vdW-DF2 run on Mg2MnIBr5 in Cm, AFM, alternating (010) planes finished: computed VBM–CBM gap = 1.90 eV
PET-OMat-S (machine-learned potential) run on Sc2MoO6 in I-42m (remark: without LO-TO splitting) finished: highest Γ-point phonon frequency = 885 1/cm
HSE06 run on Ba6MgAg in I4/mmm finished: electronic density of states near the Fermi level (within about 0.2 eV) = 1.148 states/eV per atom, Hill-averaged shear modulus G_H = 7.69 GPa, polycrystalline Young's modulus (Hill) = 18.71 GPa, C11 = 19.55 GPa, C12 = 7.64 GPa, C13 = 6.88 GPa
SCAN run on bcc germanium finished: volume per atom = 18.3 A^3/atom [measured: Ge (Fd-3m): volume 22.63 Å³/atom (diffraction)]
PBEsol run on HfCrAl6 in P4/mmm, parallel (FM) spin order finished: net magnetization = 0.20 μB/atom
HSE12 run on rocksaline MgMoN2 finished: computed VBM–CBM gap = 1.49 eV
PET-OMAD-S (machine-learned potential) run on ordered AgCl0.5I0.5 in P3m1, +0.5% uniaxial strain parallel to [11-20] finished: strain energy = 0.031 meV atom⁻¹, longitudinal stress in uniaxial tension (+) or compression (−) = 0.068 GPa
r²SCAN+D3(BJ) run on ordered SnTe0.25S1.75 in P3m1, (0001)-plane biaxial strain: -1.5% finished: perpendicular strain ε_⊥ along the (0001) normal = 1.230 %
MACE-MPA-0 (machine-learned potential) run on In2Ga3Al2P7 in R3m finished: bulk modulus B = 79 GPa
B3LYP run on VOF2 (vanadium oxydifluoride) in Imm2, ++−− spin pattern finished: computed VBM–CBM gap = 3.69 eV
PBEsol run on Hf2TaV3C4 in P-3m1 finished: net magnetization = 0.19 μB/atom
PBEsol run on La2NiVO6 in R-3, external pressure of 4.5 GPa finished: net magnetization = 0.10 μB/atom